Relaxed structures from a DFT study of Pt on Ca's site in CaF2 (Fm-3m)

They can include metastable forms and reference structures, such as a clean host or a free molecule. Learned potentials proposed many of the starting structures, and made any amorphous part.

A periodic cell (Ca19F40Pt, charge +2), relaxed in r2SCAN with forces of up to 0.21 eV/Å left:
60
Lattice="-2.7192 5.4383 8.1575 8.1575 5.4383 2.7192 -8.1575 5.4383 -2.7192" pbc="T T T"
F -6.95 6.652 -1.744
F -4.229 4.065 -1.322
F -4.222 6.805 -1.323
Ca -2.781 2.769 0.015
Ca -0.013 5.439 0.001
Ca -5.415 5.441 0.078
Ca -2.809 8.066 0.094
F -6.81 6.825 1.244
F 0.961 9.634 1.189
F -1.383 6.628 1.347
F 1.395 6.847 1.341
F -4.189 9.496 1.338
F -1.376 3.913 1.403
F 1.395 4.017 1.367
F -4.077 4.081 1.402
F -4.124 6.756 1.465
F -1.604 9.241 1.571
Ca 2.747 5.434 2.702
Pt 8.145 5.439 2.715
Ca -0.083 8.08 2.748
Ca -5.475 8.178 2.739
Ca 0.005 2.804 2.793
Ca -2.735 5.412 2.791
Ca -2.801 10.762 2.752
F 6.93 6.374 3.953
F -1.397 6.774 4.034
F 1.41 6.814 4.043
F 1.352 9.504 3.952
F -1.39 12.246 3.951
F 1.339 4.12 4.088
F 4.174 6.792 4.066
F -6.918 9.526 4.091
F -4.156 9.503 4.114
F -1.348 9.541 4.124
F -4.086 12.197 4.07
F -1.356 4.07 4.207
F -4.1 6.814 4.204
F -9.668 9.936 4.205
Ca 0.055 5.554 5.406
Ca 2.728 8.138 5.418
Ca -2.664 8.235 5.411
Ca -0.011 10.905 5.368
Ca -2.751 13.512 5.365
Ca -5.492 10.881 5.456
F -1.14 7.075 6.587
F 1.377 9.559 6.694
F 1.444 6.82 6.819
F -4.14 9.468 6.817
F -1.363 9.689 6.81
F 1.33 12.235 6.754
F -4.14 12.296 6.79
F -1.371 12.403 6.756
F 4.063 9.491 6.912
F -3.706 6.68 6.966
Ca 0.062 8.249 8.062
Ca 2.669 10.876 8.079
Ca 0.036 13.548 8.142
F 1.476 9.512 9.479
F 1.484 12.252 9.48
F 4.211 9.658 9.902

A periodic cell (Ca19F40Pt, charge +4), relaxed in r2SCAN with forces of up to 0.23 eV/Å left:
60
Lattice="-2.7192 5.4383 8.1575 8.1575 5.4383 2.7192 -8.1575 5.4383 -2.7192" pbc="T T T"
F -7.023 6.595 -1.563
F -4.26 4.068 -1.32
F -4.26 6.81 -1.32
Ca -2.824 2.849 0.029
Ca -0.016 5.438 0
Ca -2.822 8.03 0.03
Pt -0.003 10.875 0.004
Ca -5.392 5.44 0.136
F -1.155 9.714 1.143
F -6.823 6.824 1.239
F 1.143 9.725 1.156
F 1.404 4.031 1.35
F -3.972 9.492 1.349
F -1.366 4.03 1.42
F -1.367 6.845 1.42
F 1.404 6.846 1.351
F -4.081 4.107 1.458
F -4.08 6.773 1.459
Ca 2.818 5.437 2.698
Ca -5.455 8.158 2.719
Ca 0.016 2.846 2.808
Ca -2.716 5.439 2.829
Ca 0.013 8.031 2.809
Ca -2.871 10.877 2.781
F 6.987 6.585 3.862
F -1.413 9.507 3.909
F -1.412 12.249 3.908
F 1.334 9.493 3.959
F 1.444 4.107 4.063
F 1.444 6.771 4.063
F 4.183 6.826 4.069
F -6.932 9.491 4.087
F -4.192 9.544 4.092
F -4.192 12.209 4.092
F -1.336 4.068 4.245
F -4.086 6.825 4.2
F -1.336 6.809 4.247
F -9.721 9.728 4.293
Ca -2.761 8.286 5.348
Ca -0.036 10.879 5.328
Ca -2.762 13.467 5.346
Ca 0.121 5.439 5.375
Ca 2.703 8.159 5.44
Ca -5.562 10.878 5.459
F -1.382 9.469 6.74
F 1.329 9.545 6.701
F 1.33 12.21 6.701
F -1.384 12.286 6.739
F 1.225 6.825 6.807
F -4.152 9.467 6.805
F -4.152 12.286 6.807
F 4.072 9.492 6.92
F -3.87 6.588 7.004
F -1.57 6.596 7.015
Ca 2.641 10.878 8.022
Ca 0.077 8.285 8.132
Ca 0.074 13.47 8.129
F 1.518 9.506 9.48
F 1.515 12.249 9.479
F 4.299 9.719 9.718

A periodic cell (Ca19F40Pt), relaxed in r2SCAN with forces of up to 0.26 eV/Å left:
60
Lattice="-2.7192 5.4383 8.1575 8.1575 5.4383 2.7192 -8.1575 5.4383 -2.7192" pbc="T T T"
F -6.745 6.904 -1.255
Ca -2.802 2.825 -0.003
Ca -5.527 5.439 -0.033
Ca -2.798 8.055 -0.004
F -1.372 4.068 1.343
F -1.372 6.809 1.343
F -4.109 4.096 1.379
F 1.376 4.123 1.353
F -6.81 6.806 1.418
F -4.109 6.782 1.378
F 1.377 6.755 1.354
F -4.033 9.502 1.376
F -1.322 9.472 1.39
F 1.414 9.413 1.464
Ca 0.083 2.764 2.739
Ca -2.721 5.44 2.725
Ca 2.757 5.439 2.714
Pt 6.975 5.432 2.717
Ca 0.081 8.115 2.738
Ca -5.449 8.16 2.739
Ca -2.778 10.875 2.794
F -1.35 4.086 4.02
F -1.349 6.791 4.022
F -9.443 9.425 3.963
F -1.35 9.521 4.032
F -1.35 12.234 4.03
F 1.404 4.098 4.091
F -4.09 6.798 4.11
F 1.404 6.781 4.09
F 4.126 6.814 4.096
F 6.835 6.846 4.105
F -6.757 9.519 4.092
F -4.066 9.512 4.094
F 1.347 9.511 4.138
F -4.065 12.241 4.092
Ca -2.639 8.168 5.412
Ca -5.443 10.877 5.442
Ca -0.013 10.877 5.436
Ca -2.64 13.586 5.413
Ca -0.023 5.439 5.48
Ca 2.708 8.155 5.459
F -1.288 6.89 6.683
F -4.048 6.84 6.763
F 1.4 6.796 6.811
F -6.794 9.547 6.796
F -4.08 9.496 6.79
F -1.373 9.549 6.788
F 1.33 9.508 6.804
F 4.069 9.518 6.827
F -6.795 12.208 6.797
F -1.372 12.205 6.786
F 1.331 12.245 6.806
F -4.08 12.256 6.789
Ca 2.629 10.875 8.077
Ca -0.059 8.1 8.15
Ca -2.714 10.879 8.151
Ca -0.06 13.654 8.151
F 1.391 9.495 9.51
F 4.109 9.476 9.479
F 1.393 12.258 9.509

A periodic cell (Ca19F40Pt, charge -2), relaxed in r2SCAN with forces of up to 0.16 eV/Å left:
60
Lattice="-2.7192 5.4383 8.1575 8.1575 5.4383 2.7192 -8.1575 5.4383 -2.7192" pbc="T T T"
F -4.032 4.109 -1.328
F -6.665 6.916 -1.23
Ca -2.756 2.717 0.02
Ca -5.484 5.433 -0.025
Ca -0.001 5.439 0.055
Ca -2.734 8.162 0.072
F -1.389 4.083 1.31
F -4.122 6.8 1.319
F -4.115 4.08 1.38
F 1.341 4.103 1.389
F 4.074 4.078 1.407
F 3.916 6.729 1.447
F -6.816 6.763 1.426
F -1.392 6.756 1.377
F 1.296 6.78 1.421
F 1.471 9.405 1.447
F -4.154 9.526 1.383
F -1.493 9.394 1.499
Ca -0.024 2.652 2.688
Ca -2.734 5.433 2.709
Ca -0.01 8.206 2.712
Ca -2.684 10.878 2.701
Ca 2.66 5.421 2.767
Ca -5.474 8.166 2.758
F -8.816 8.831 3.497
F -1.385 4.088 3.903
F -4.069 6.769 3.917
F 1.326 4.042 4.078
F -1.341 6.818 4.076
F 1.33 6.789 4.123
F 4.01 6.797 4.117
F 6.669 6.887 4.137
F -4.002 9.519 4.062
F 1.351 9.509 4.147
F -6.616 9.624 4.131
F -1.357 12.212 4.119
F -4.042 12.251 4.094
F -1.337 9.53 4.155
Ca -0.022 5.372 5.435
Ca -2.752 8.132 5.44
Ca -2.642 13.637 5.444
Ca 2.703 8.155 5.475
Ca -5.357 10.903 5.476
Ca -0.016 10.878 5.501
F -4.731 7.468 6.23
F -1.231 6.822 6.849
F 1.385 6.833 6.829
F -1.328 9.421 6.844
F 4.053 9.492 6.816
F -3.974 9.701 6.808
F -6.723 12.229 6.809
F 1.366 12.236 6.843
F -4.04 12.35 6.828
F 1.372 9.542 6.854
F -1.381 12.064 6.897
Pt -2.701 5.434 6.957
Ca 0.031 8.159 8.237
Ca 2.748 10.942 8.171
Ca 0.032 13.587 8.204
F 3.972 9.498 9.574

A periodic cell (Ca19F40Pt, charge -4), relaxed in r2SCAN with forces of up to 0.10 eV/Å left:
60
Lattice="-2.7192 5.4383 8.1575 8.1575 5.4383 2.7192 -8.1575 5.4383 -2.7192" pbc="T T T"
Pt -7.444 6.138 -1.957
Ca -5.515 5.552 -0.105
F -5.568 8.001 -0.103
Ca -2.823 8.189 -0.053
Ca -2.763 2.697 -0.045
F -1.463 4.2 1.195
F -1.396 6.818 1.248
F -4.17 4.04 1.293
F 1.188 4.156 1.316
F 1.276 6.691 1.315
F -4.004 6.719 1.373
F 3.985 6.789 1.354
F -1.524 9.39 1.422
F -4.103 9.572 1.384
F -6.861 6.67 1.548
F 1.79 9.038 1.801
Ca -2.737 5.36 2.637
Ca -5.447 8.115 2.568
Ca 0.1 2.568 2.657
Ca 2.611 5.335 2.682
Ca -0.047 8.176 2.674
Ca -2.671 10.862 2.696
F -1.452 6.728 3.908
F -9.421 9.388 3.922
F -1.39 4.025 3.97
F 3.878 6.728 4.008
F -4.12 6.756 3.997
F 1.243 6.766 4.022
F -6.739 9.43 4.035
F -4.061 9.46 4.01
F -4.035 12.229 4.015
F 1.26 4.103 4.141
F -1.405 9.467 4.124
F 1.254 9.47 4.22
F -1.35 12.144 4.22
F 6.267 7.251 4.504
Ca -5.385 10.831 5.348
Ca -0.047 5.414 5.441
Ca -2.749 8.092 5.434
Ca 2.666 8.116 5.379
Ca -2.713 13.601 5.413
Ca -0.034 10.795 5.53
F -0.977 7.173 6.34
F -4.247 6.877 6.648
F 1.492 6.667 6.703
F -6.668 9.535 6.712
F -4.052 9.511 6.705
F 4.054 9.497 6.705
F -6.624 12.191 6.66
F -4.038 12.185 6.699
F -1.414 9.582 6.841
F -1.36 12.237 6.833
F 1.35 12.191 6.846
F 1.35 9.422 6.857
Ca 2.721 10.848 8.147
Ca -2.781 10.893 8.103
Ca -0.012 13.625 8.153
Ca -0.131 8.06 8.301
F 3.939 9.357 9.352
F 1.33 9.62 9.464

A periodic cell (Ca19F40Pt, charge -3, atomic moments summing to 0.8 μB), relaxed in r2SCAN with forces of up to 0.11 eV/Å left:
60
Lattice="-2.7192 5.4383 8.1575 8.1575 5.4383 2.7192 -8.1575 5.4383 -2.7192" pbc="T T T"
Pt -7.432 5.918 -1.969
F -5.648 7.928 -0.18
Ca -2.769 2.701 -0.04
Ca -5.45 5.568 -0.029
Ca -2.781 8.194 -0.048
F -1.439 4.16 1.232
F -4.153 4.057 1.309
F 1.198 4.145 1.295
F -1.376 6.798 1.273
F 1.314 6.768 1.343
F -3.998 6.75 1.386
F 3.992 6.789 1.362
F -1.522 9.39 1.442
F -4.12 9.558 1.363
F -6.857 6.67 1.547
F 1.48 9.337 1.487
Ca -5.449 8.124 2.608
Ca 0.1 2.581 2.686
Ca 2.626 5.338 2.682
Ca -2.718 5.376 2.656
Ca -0.055 8.165 2.683
Ca -2.693 10.872 2.686
F -1.425 6.742 3.944
F -9.409 9.377 3.919
F -1.376 4.02 3.968
F 3.911 6.749 4.026
F -4.107 6.765 4.014
F 1.269 6.775 4.041
F -4.065 9.476 4.015
F -4.058 12.228 4.025
F 1.269 4.096 4.136
F -6.741 9.457 4.054
F -1.384 9.477 4.122
F 1.315 9.475 4.116
F -1.352 12.162 4.176
F 6.417 7.118 4.349
Ca -0.05 5.422 5.441
Ca -2.753 8.112 5.424
Ca 2.673 8.123 5.4
Ca -5.405 10.833 5.367
Ca -2.713 13.602 5.418
Ca -0.031 10.791 5.509
F -1.117 7.066 6.457
F -4.206 6.884 6.693
F -4.087 9.518 6.727
F 4.06 9.501 6.715
F -6.62 12.171 6.699
F -4.036 12.194 6.718
F 1.432 6.721 6.753
F 1.344 9.439 6.827
F -6.771 9.525 6.756
F -1.41 9.545 6.834
F -1.353 12.207 6.823
F 1.358 12.201 6.846
Ca -2.769 10.892 8.112
Ca -0.014 13.606 8.136
Ca 2.737 10.862 8.165
Ca -0.072 8.049 8.284
F 3.965 9.379 9.371
F 1.331 9.593 9.455

A periodic cell (Ca19F40Pt, charge -1, atomic moments summing to 1 μB), relaxed in r2SCAN with forces of up to 0.12 eV/Å left:
60
Lattice="-2.7192 5.4383 8.1575 8.1575 5.4383 2.7192 -8.1575 5.4383 -2.7192" pbc="T T T"
F -6.669 6.905 -1.257
Ca -5.47 5.436 -0.02
Ca 0 5.439 0.003
Ca -2.746 2.753 0.053
Ca -2.738 8.131 0.056
F -1.366 4.111 1.348
F -4.101 4.092 1.388
F 1.347 4.108 1.36
F 4.069 4.086 1.386
F -6.81 6.783 1.412
F -4.097 6.789 1.368
F -1.369 6.757 1.362
F 1.335 6.773 1.366
F 4.034 6.774 1.393
F -4.144 9.52 1.357
F -1.484 9.399 1.455
F 1.479 9.413 1.454
Ca -0.004 2.667 2.671
Ca -2.719 5.439 2.74
Ca 2.69 5.436 2.723
Ca -5.453 8.157 2.716
Ca -0.002 8.201 2.683
Ca -2.692 10.876 2.669
F -1.356 4.063 4.032
F -4.09 6.803 4.047
F -9.298 9.306 3.961
F 1.336 4.061 4.069
F -1.352 6.816 4.072
F 1.343 6.8 4.075
F 4.014 6.801 4.082
F -6.734 9.535 4.081
F -4.056 9.518 4.058
F -1.348 9.541 4.112
F 1.349 9.516 4.13
F -4.063 12.231 4.063
F -1.346 12.217 4.106
F 6.675 6.904 4.154
Ca 0.036 5.427 5.396
Ca -2.716 8.206 5.403
Ca 2.703 8.157 5.447
Ca -5.408 10.884 5.441
Ca -2.695 13.548 5.405
Ca -0.003 10.87 5.464
F -4.285 7.022 6.686
F 1.383 6.799 6.8
F -1.227 6.901 6.778
F -6.742 9.527 6.8
F -1.345 9.501 6.82
F 1.362 9.524 6.827
F 4.066 9.501 6.808
F -4.044 9.576 6.786
F -6.74 12.223 6.798
F -1.352 12.184 6.821
F 1.362 12.242 6.825
F -4.052 12.252 6.797
Pt -2.716 5.44 7.018
Ca 2.688 10.889 8.142
Ca 0.027 8.167 8.219
Ca 0.024 13.582 8.218
F 3.959 9.409 9.504

A periodic cell (Ca19F40Pt, charge +1, atomic moments summing to 1 μB), relaxed in r2SCAN with forces of up to 0.18 eV/Å left:
60
Lattice="-2.7192 5.4383 8.1575 8.1575 5.4383 2.7192 -8.1575 5.4383 -2.7192" pbc="T T T"
F -6.919 6.624 -1.676
F -4.117 4.066 -1.344
F -4.199 6.795 -1.338
Ca -2.729 2.718 -0.027
Ca -5.449 5.387 0.017
Ca -0.013 5.439 0
Ca -2.792 8.091 0.063
F -1.393 6.649 1.335
F -6.81 6.801 1.252
F 1.359 6.764 1.346
F -4.18 9.497 1.348
F -1.371 3.925 1.39
F 1.384 3.991 1.374
F -4.073 4.063 1.372
F -4.128 6.755 1.4
F 1.254 9.487 1.368
F -1.58 9.253 1.57
Ca -2.739 5.409 2.747
Ca 2.731 5.427 2.699
Pt 8.142 5.436 2.721
Ca -0.032 8.108 2.737
Ca -5.489 8.159 2.725
Ca -2.772 10.794 2.737
Ca -0.003 2.755 2.759
F 6.877 6.451 3.904
F -1.389 6.778 4.018
F -1.388 12.248 3.982
F 1.322 4.098 4.075
F -4.098 6.808 4.086
F 1.405 6.803 4.071
F 4.151 6.789 4.073
F -6.897 9.528 4.085
F -4.151 9.513 4.086
F -1.357 9.539 4.14
F 1.353 9.508 4.071
F -4.07 12.218 4.081
F -1.358 4.068 4.175
F -9.621 9.865 4.253
Ca 0.025 5.522 5.419
Ca -2.714 8.21 5.42
Ca 2.742 8.157 5.433
Ca -0.005 10.908 5.409
Ca -2.744 13.56 5.398
Ca -5.476 10.888 5.458
F -1.167 7.063 6.588
F -3.998 6.828 6.789
F 1.434 6.818 6.809
F -4.104 9.551 6.812
F 1.382 9.562 6.758
F -1.352 9.667 6.822
F -4.131 12.324 6.783
F 1.329 12.252 6.786
F -1.374 12.391 6.767
F 4.065 9.515 6.905
Ca 0.047 8.226 8.094
Ca 2.705 10.929 8.142
Ca -0.014 13.596 8.184
F 1.453 9.519 9.495
F 1.371 12.249 9.502
F 4.175 9.69 9.832

A periodic cell (Ca19F40Pt, charge +3, atomic moments summing to 1 μB), relaxed in r2SCAN with forces of up to 0.13 eV/Å left:
60
Lattice="-2.7192 5.4383 8.1575 8.1575 5.4383 2.7192 -8.1575 5.4383 -2.7192" pbc="T T T"
F -6.996 6.638 -1.651
F -4.238 4.072 -1.321
F -4.23 6.814 -1.321
Pt -0.007 0.01 0.001
Ca -2.799 2.81 0.026
Ca -0.01 5.443 0.003
Ca -5.396 5.449 0.107
Ca -2.799 8.067 0.06
F -6.809 6.832 1.248
F 1.046 9.696 1.181
F 1.404 6.855 1.345
F -1.366 3.981 1.413
F 1.403 4.032 1.362
F -4.074 4.101 1.431
F -1.367 6.745 1.39
F -4.078 9.494 1.354
F -1.373 9.48 1.353
F -4.088 6.776 1.461
Ca 2.782 5.443 2.707
Ca -5.46 8.176 2.735
Ca 0.015 2.831 2.804
Ca -2.719 5.432 2.814
Ca -0.028 8.076 2.762
Ca -2.817 10.821 2.759
F 6.952 6.476 3.905
F -1.397 12.249 3.931
F -1.382 9.52 4.028
F 1.346 9.506 3.959
F 1.392 4.124 4.083
F -1.356 6.806 4.134
F 1.42 6.804 4.053
F 4.181 6.809 4.073
F -6.918 9.518 4.089
F -4.157 9.524 4.109
F -4.13 12.203 4.079
F -1.341 4.076 4.231
F -4.085 6.821 4.204
F -9.687 9.851 4.257
Ca -0.02 10.895 5.349
Ca 0.081 5.506 5.402
Ca 2.721 8.152 5.428
Ca -2.709 8.25 5.401
Ca -2.753 13.495 5.358
Ca -5.52 10.885 5.457
F 1.35 9.552 6.703
F 1.335 12.225 6.732
F -1.372 12.345 6.75
F -1.363 6.846 6.809
F 1.34 6.834 6.809
F -4.141 9.471 6.817
F -1.371 9.581 6.773
F -4.14 12.295 6.801
F 4.071 9.494 6.916
F -3.783 6.633 6.981
Ca 0.062 8.259 8.104
Ca 2.659 10.877 8.057
Ca 0.062 13.516 8.136
F 1.494 9.511 9.485
F 1.5 12.254 9.483
F 4.261 9.69 9.818

A periodic cell (Ca19F40Pt), relaxed in r2SCAN with forces of up to 0.12 eV/Å left:
60
Lattice="-2.7192 5.4383 8.1575 8.1575 5.4383 2.7192 -8.1575 5.4383 -2.7192" pbc="T T T"
F -4.125 4.081 -1.368
F -6.771 6.845 -1.396
F -4.125 6.797 -1.368
Ca -2.743 2.73 -0.076
Ca -2.742 8.147 -0.075
Ca -0.004 5.44 0
Ca -5.36 5.439 0.059
Pt -0.001 10.875 1.186
F -4.065 4.075 1.346
F 4.023 4.085 1.35
F -6.777 6.815 1.318
F -4.066 6.802 1.346
F 4.023 6.792 1.349
F -1.395 9.479 1.334
F 1.386 9.472 1.323
F -1.367 4.06 1.364
F 1.345 4.069 1.376
F -1.368 6.817 1.365
F 1.345 6.809 1.377
F -4.049 9.518 1.373
Ca -2.715 5.439 2.721
Ca 2.727 5.44 2.723
Ca -5.411 8.158 2.737
Ca -0.002 2.826 2.802
Ca -0.002 8.052 2.8
Ca -2.8 10.877 2.819
F -4.061 6.794 4.038
F -9.408 9.409 4.019
F -1.361 9.495 4.049
F 1.38 9.502 4.038
F -1.361 12.26 4.049
F -1.356 4.109 4.076
F 1.381 4.094 4.113
F -1.355 6.769 4.077
F 1.38 6.784 4.113
F 4.109 6.797 4.093
F 6.762 6.838 4.053
F -6.737 9.51 4.095
F -4.068 9.51 4.115
F -4.068 12.244 4.114
Ca -0.006 10.878 5.406
Ca -0.029 5.438 5.535
Ca -2.726 8.101 5.502
Ca 2.746 8.158 5.455
Ca -5.438 10.877 5.453
Ca -2.725 13.652 5.503
F -4.199 6.895 6.721
F -1.252 6.906 6.739
F 1.421 6.806 6.814
F -4.091 9.549 6.817
F 1.373 9.532 6.752
F 4.097 9.521 6.758
F -1.365 9.561 6.783
F -4.091 12.204 6.816
F -1.365 12.192 6.782
F 1.374 12.222 6.753
Ca 0.017 8.202 8.075
Ca 0.016 13.552 8.075
Ca 2.762 10.877 8.179
F 3.959 9.421 9.439

A periodic cell (Ca19F40Pt, charge +4), relaxed in HSE06 with forces of up to 0.16 eV/Å left:
60
Lattice="-2.7192 5.4383 8.1575 8.1575 5.4383 2.7192 -8.1575 5.4383 -2.7192" pbc="T T T"
F -7.049 6.577 -1.578
F -4.268 4.067 -1.312
F -4.269 6.811 -1.312
Ca -2.837 2.86 0.031
Ca -0.013 5.439 0
Ca -2.836 8.017 0.031
Ca -5.385 5.438 0.149
F -1.15 9.737 1.121
F 1.114 9.741 1.139
F -6.822 6.826 1.232
F 1.412 6.851 1.35
F -3.964 9.49 1.348
F -1.364 4.025 1.425
F 1.413 4.026 1.35
F -1.364 6.851 1.426
F -4.081 4.108 1.463
F -4.081 6.77 1.463
Ca 2.824 5.44 2.7
Pt 8.146 5.438 2.722
Ca -5.451 8.158 2.72
Ca 0.017 2.86 2.822
Ca -2.712 5.439 2.838
Ca 0.017 8.017 2.822
Ca -2.882 10.877 2.786
F 7.003 6.572 3.842
F -1.42 9.506 3.901
F -1.42 12.249 3.902
F 1.335 9.49 3.951
F 1.45 4.107 4.067
F 1.449 6.77 4.067
F 4.194 6.826 4.068
F -6.939 9.49 4.089
F -4.195 9.546 4.091
F -4.195 12.208 4.091
F -4.081 6.826 4.207
F -1.326 4.067 4.255
F -1.326 6.81 4.255
F -9.747 9.744 4.315
Ca -2.763 8.299 5.334
Ca -0.034 10.877 5.319
Ca -2.763 13.456 5.335
Ca 0.137 5.439 5.371
Ca 2.705 8.158 5.438
Ca -5.571 10.877 5.458
F -1.383 9.465 6.732
F 1.334 9.546 6.695
F 1.334 12.208 6.694
F -1.382 12.29 6.731
F 1.218 6.826 6.809
F -4.158 9.464 6.807
F -4.158 12.289 6.807
F 4.076 9.49 6.926
F -3.855 6.573 7.018
F -1.594 6.577 7.035
Ca 2.638 10.878 8.007
Ca 0.09 8.298 8.127
Ca 0.09 13.456 8.128
F 1.523 9.506 9.47
F 1.523 12.248 9.47
F 4.306 9.74 9.736

A periodic cell (Ca19F40Pt, charge +3, net moment 1 μB), relaxed in HSE06:
60
Lattice="-2.7192 5.4383 8.1575 8.1575 5.4383 2.7192 -8.1575 5.4383 -2.7192" pbc="T T T"
F -7.015 6.622 -1.67
F -4.251 4.07 -1.311
F -4.237 6.814 -1.312
Pt -0.008 0.008 0.001
Ca -2.81 2.822 0.029
Ca -0.009 5.444 0.003
Ca -5.388 5.452 0.122
Ca -2.803 8.064 0.062
F -6.807 6.835 1.238
F 1.025 9.709 1.167
F 1.413 6.858 1.343
F -1.366 9.485 1.343
F -1.366 3.967 1.421
F 1.409 4.028 1.365
F -4.074 4.103 1.439
F -1.363 6.738 1.391
F -4.077 9.492 1.353
F -4.084 6.777 1.466
Ca 2.786 5.44 2.708
Ca -5.458 8.178 2.735
Ca 0.017 2.844 2.818
Ca -2.716 5.433 2.822
Ca -0.028 8.074 2.764
Ca -2.821 10.818 2.759
F 6.963 6.453 3.889
F 1.347 9.508 3.949
F -1.398 12.25 3.924
F -1.39 9.517 4.033
F 1.392 4.126 4.088
F -1.347 6.81 4.13
F 1.42 6.803 4.058
F 4.186 6.811 4.068
F -6.923 9.516 4.094
F -4.158 9.524 4.105
F -4.13 12.201 4.075
F -1.339 4.076 4.239
F -4.085 6.819 4.214
F -9.7 9.872 4.274
Ca -0.022 10.894 5.341
Ca -2.754 13.482 5.344
Ca 0.083 5.508 5.404
Ca 2.72 8.149 5.428
Ca -2.709 8.252 5.399
Ca -5.523 10.886 5.455
F 1.346 9.549 6.697
F 1.337 12.224 6.724
F -1.372 12.36 6.742
F -1.372 6.842 6.82
F 1.339 6.835 6.81
F -4.151 9.469 6.82
F -1.375 9.588 6.771
F -4.146 12.299 6.798
F 4.069 9.492 6.926
F -3.763 6.618 6.996
Ca 2.65 10.875 8.041
Ca 0.065 8.263 8.102
Ca 0.073 13.505 8.133
F 1.5 9.513 9.474
F 1.513 12.257 9.474
F 4.278 9.705 9.834

A periodic cell (Ca19F40Pt, charge +2), relaxed in HSE06 with forces of up to 0.34 eV/Å left:
60
Lattice="-2.7192 5.4383 8.1575 8.1575 5.4383 2.7192 -8.1575 5.4383 -2.7192" pbc="T T T"
F -6.971 6.655 -1.78
F -4.249 4.06 -1.312
F -4.229 6.799 -1.311
Ca -2.794 2.778 0.02
Ca -0.013 5.439 0
Ca -5.41 5.443 0.091
Ca -2.81 8.064 0.093
F -6.806 6.828 1.232
F 0.92 9.647 1.188
F -1.382 6.601 1.344
F 1.405 6.849 1.336
F -4.204 9.495 1.334
F -1.378 3.885 1.409
F 1.398 4.02 1.374
F -4.077 4.083 1.411
F -4.119 6.758 1.469
F -1.643 9.196 1.605
Ca 2.749 5.432 2.702
Pt 8.152 5.44 2.719
Ca -0.084 8.081 2.742
Ca -5.476 8.184 2.74
Ca -2.802 10.756 2.746
Ca 0.007 2.816 2.808
Ca -2.734 5.409 2.799
F 6.924 6.33 3.936
F 1.355 9.505 3.946
F -1.386 12.245 3.944
F -1.391 6.775 4.017
F 1.41 6.811 4.05
F 1.332 4.123 4.092
F 4.174 6.793 4.059
F -6.919 9.523 4.098
F -4.155 9.505 4.108
F -1.355 9.54 4.139
F -4.078 12.193 4.066
F -1.359 4.07 4.212
F -4.101 6.811 4.212
F -9.669 9.981 4.219
Ca -2.752 13.5 5.349
Ca 0.056 5.56 5.412
Ca 2.731 8.132 5.417
Ca -2.661 8.235 5.416
Ca -0.013 10.906 5.358
Ca -5.494 10.884 5.455
F -1.102 7.121 6.552
F 1.373 9.558 6.688
F 1.33 12.233 6.747
F -1.368 12.431 6.748
F 1.459 6.821 6.823
F -4.151 9.465 6.822
F -1.364 9.716 6.814
F -4.143 12.296 6.783
F 4.06 9.488 6.926
F -3.667 6.667 6.969
Ca 0.064 8.251 8.064
Ca 2.663 10.873 8.065
Ca 0.047 13.539 8.138
F 1.484 9.518 9.469
F 1.503 12.256 9.47
F 4.227 9.662 9.941

A periodic cell (Ca19F40Pt, charge +1, net moment 1 μB), relaxed in HSE06 with forces of up to 0.16 eV/Å left:
60
Lattice="-2.7192 5.4383 8.1575 8.1575 5.4383 2.7192 -8.1575 5.4383 -2.7192" pbc="T T T"
F -6.928 6.609 -1.696
F -4.119 4.067 -1.342
F -4.205 6.795 -1.334
Ca -2.734 2.722 -0.029
Ca -5.447 5.382 0.023
Ca -0.013 5.439 0
Ca -2.797 8.091 0.079
F -6.812 6.804 1.242
F -1.392 6.629 1.328
F 1.362 6.754 1.342
F -4.189 9.496 1.348
F -1.369 3.904 1.398
F 1.393 3.979 1.377
F -4.072 4.06 1.382
F -4.13 6.752 1.398
F 1.25 9.478 1.37
F -1.588 9.235 1.582
Ca 2.734 5.424 2.708
Pt 8.141 5.435 2.723
Ca -0.042 8.108 2.74
Ca -5.481 8.164 2.724
Ca -2.775 10.774 2.738
Ca 0.002 2.767 2.773
Ca -2.741 5.418 2.751
F 6.885 6.43 3.895
F -1.385 6.773 4.008
F -1.383 12.247 3.971
F 1.317 4.099 4.081
F -4.102 6.807 4.088
F 1.408 6.805 4.065
F 4.163 6.789 4.072
F -6.909 9.527 4.085
F -4.154 9.512 4.092
F -1.361 9.543 4.15
F 1.357 9.509 4.069
F -4.063 12.216 4.076
F -1.362 4.069 4.187
F -9.63 9.889 4.263
Ca 0.031 5.542 5.418
Ca -2.704 8.208 5.417
Ca 2.736 8.152 5.433
Ca -5.48 10.892 5.449
Ca -0.004 10.898 5.406
Ca -2.748 13.549 5.384
F -1.158 7.08 6.577
F -3.994 6.837 6.788
F 1.443 6.82 6.81
F -4.107 9.561 6.815
F 1.384 9.564 6.759
F -1.354 9.687 6.829
F -4.138 12.336 6.78
F 1.327 12.256 6.775
F -1.376 12.413 6.759
F 4.067 9.512 6.915
Ca 0.053 8.226 8.078
Ca 2.701 10.933 8.134
Ca -0.011 13.594 8.187
F 1.459 9.521 9.492
F 1.374 12.249 9.499
F 4.183 9.706 9.851
